DFT results

At the DFT-PBEsol level, TiCu6Al5 in No. 65 shows a density of states within about 0.4 eV of the Fermi level of 0.434 states/eV per atom. According to r2SCAN-L, LaNi3PtAl6 in No. 38 has a density of states within about 0.4 eV of the Fermi level of 0.427 states/eV per atom. At the WC level, TaNbCo4 in No. 186 (spin polarisation off) shows a density of states within about 0.4 eV of the Fermi level of 1.454 states/eV per atom. At the DFT-PBEsol level, Co4Au in No. 87 (magnetic ordering: ferromagnetic) shows a density of states within about 0.4 eV of the Fermi level of 1.058 states/eV per atom, a spin polarisation near the Fermi level of -68.52 % and a largest spin moment on one atom of 1.639 μB. According to DFT-r2SCAN, TiW2 in No. 194 has a density of states within about 0.4 eV of the Fermi level of 0.524 states/eV per atom, a shear modulus (Hill average) of 84.96 GPa, a Young's modulus (Hill average) of 226.5 GPa, an elastic constant C11 of 367.8 GPa, an elastic constant C12 of 160.8 GPa and an elastic constant C13 of 156.8 GPa. According to TM, AgSn2InTe4 in P2/m has a density of states within about 0.4 eV of the Fermi level of 0.371 states/eV per atom. At the DFT-PBEsol level, Au2SnBi in Pmma (remark: doubtful) shows a density of states within about 0.4 eV of the Fermi level of 0.393 states/eV per atom. At the MS-PBEl level, Mn2PdAl3 in P4/mmm (spins alternating (110) planes) shows a density of states within about 0.4 eV of the Fermi level of 0.564 states/eV per atom and a largest spin moment on one atom of 2.662 μB. According to DFT-r2SCAN, In5GaTe8 in No. 82 has a density of states within about 0.4 eV of the Fermi level of 0.288 states/eV per atom. According to AM05, LaMnGe in No. 59 (90° spiral magnetic order) has a density of states within about 0.4 eV of the Fermi level of 1.012 states/eV per atom, a largest spin moment on one atom of 2.642 μB and an energy relative to the parallel start of -19.59 meV per Mn atom. Experiment gives LaMnGe (P4/nmm) an ordered moment of 3.58 μB (for Mn, 2 K, neutron powder diffraction). According to DFT-PBEsol, SiGe7P16 in No. 148 has a density of states within about 0.4 eV of the Fermi level of 0.237 states/eV per atom. At the DFT (LDA) level, IrCo2Ni2 in No. 85 shows a density of states within about 0.4 eV of the Fermi level of 1.605 states/eV per atom, a spin polarisation near the Fermi level of -12.28 % and a largest spin moment on one atom of 1.392 μB. According to DFT-PBEsol, Ca8Mg5Zn in No. 65 (at 2 GPa) has a density of states within about 0.4 eV of the Fermi level of 0.788 states/eV per atom. According to DFT-PBEsol, HfTi2Zn2Al2 in No. 12 ((001) biaxial strain, ε = +2.25%) has a density of states within about 0.4 eV of the Fermi level of 0.767 states/eV per atom, an energy relative to the unstrained cell of 10.64 meV/atom and a mean in-plane stress, positive in tension of 4.663 GPa. At the DFT-r2SCAN level, Ti3TaMn4 in No. 69 shows a density of states within about 0.4 eV of the Fermi level of 1.044 states/eV per atom. At the optPBE-vdW level, Co6GaAl5 in No. 65 ((001) biaxial strain, ε = +0.5%) shows a density of states within about 0.4 eV of the Fermi level of 0.524 states/eV per atom.